Formula; Space group; Case; Method; Remark; Result; expt.
Ba2RuN2; I4/mmm; Lu substituting for Ba, 1 in 10; HSE; -; "theoretical largest Eg near the Fermi energy 0.466 eV; theoretical E_gap (HOMO-LUMO) 0.000 eV"; -
tetragonal Ti-Co-Ni-Cu compound TiCoNiCu; P4mm; -; r²SCAN; -; "N(E) within ~0.2 eV of EF 0.334 states/eV per atom; mean Fermi speed 3.809 10⁵ m/s; spin polarization P close to the Fermi level 0.71 %; highest spin magnetic moment among all atomic sites 1.152 μ_B"; -
tetragonal CaRh2Ge2 (calcium rhodium germanide); I4/mmm; -; MACE-MPA-0 (machine-learned potential); -; formation energy per atom -0.8 eV/atom; -
Sr2P2O7; C2/m; Sn substituting for P, 16.7% Sn; OFR2; -; "M_tot per cell 1 μ_B; highest spin magnetic moment among all atomic sites 0.663 μ_B"; -
monoclinic ScInGa2N4 (scandium indium gallium nitride); C2/m; (0 1 0) surface, 6.3 Å thick film; r²SCAN; -; electron affinity χ 4.0 eV; -
monoclinic Sn3Ge13 (tin germanide); Cm; neutral Ge vacancy defect (site 6 of 13), Ge-rich case, periodic cell with 48 atoms; PET-OMAD-S (machine-learned potential); -; E_form 1.8 eV; -
KNbO3; P4mm; Mo substituting for Nb, 1 in 6; TM; -; "theoretical largest Eg near the Fermi energy 1.442 eV; theoretical E_gap (HOMO-LUMO) 0.000 eV"; -
Pt4Pd5Zn; Pmmm; (110) surface, 6.7 Å film; HSE; -; N(E) within ~0.2 eV of EF 0.809 states/eV per atom; -
tetragonal Nb-In compound Nb2In; I4/mmm; neutral Nb vacancy defect, Nb-rich case, periodic cell with 27 atoms; HSE; doubtful: it includes the strain energy of another functional's geometry; E_form 2.4 eV; -
rhombohedral Hf2AsP; R-3m; W-on-Hf substitution, site fraction 1/32; AM05; doubtful: it includes the strain energy of another functional's geometry; substitutional energy 2.9 eV; -
orthorhombic Si2GeSn (0 1 0); Fmm2; film thickness: 19.4 Å, termination: H; PET-OMAD-S (machine-learned potential); -; surface formation energy with respect to the bulk and H2 molecules 0.248 J m-2; -
tetragonal Cs2NiH4 (cesium nickel hydride); I4/mmm; (1 0 0) surface, 15.2 Å thick film; HSEsol; -; E_vac − E_VBM 4.1 eV; -
tetragonal Co-Pt compound CoPt2 (1 1 0); I41/amd; 8.0 Å thick film; GGA-PBEsol; -; surface energy per unit area 2.4 J m-2; -
LaYRuCu; F-43m; (110) surface, 9.8 Å film; r²SCAN; -; work function 2.9 eV; -
monoclinic Mg6Cd15Sb2Te19; Cm; near configuration; BEEF-vdW; -; theoretical E_gap (HOMO-LUMO) 0.647 eV; -
La2FeGaC; P4/mmm; -; r²SCAN; -; V/N 22 A^3/atom; -
orthorhombic La-Rh-Pd compound La2Rh2Pd (1 0 0); Immm; 6.9 Å thick film; vdW-DF2; doubtful: it includes the strain energy of another functional's geometry; surface energy per unit area 0.9 J m-2; -
orthorhombic CaLu2O4 (calcium lutetium oxide); Cmcm; -; HSE; -; "theoretical largest Eg near the Fermi energy 4.756 eV; theoretical E_gap (HOMO-LUMO) 4.756 eV"; -
monoclinic Cs2BaI4 (cesium barium iodide); C2/m; -; LAK; doubtful: it includes the strain energy of another functional's geometry; formation energy per atom -2.0 eV/atom; -
Ca4IrO6; R-3c; -; LDA; -; highest spin magnetic moment among all atomic sites 0.545 μ_B; ordered moment = 0.42 μB (for Ir, taking the moments' arrangement from a calculation, at 4 K, by neutron diffraction, on a powder)
Cs2TlAs; Amm2; (010) surface, 11.2 Å film; HSE; -; surface energy per unit area 0.2 J m-2; -
tetragonal In2GaAl2N5 (indium gallium aluminum nitride); I-4m2; neutral Al-on-In antisite, 50-atom cell, μi = μi(pure element); r²SCAN; -; E_form -3.1 eV; -
Ba2TaS2Se2; I4/mmm; -; GGA-PBEsol; -; N(E) within ~0.2 eV of EF 0.473 states/eV per atom; -
monoclinic Ti6CN2O3 (1 0 0); C2/m; 6.4 Å thick film; GGA-PBEsol; -; surface energy per unit area 1.5 J m-2; -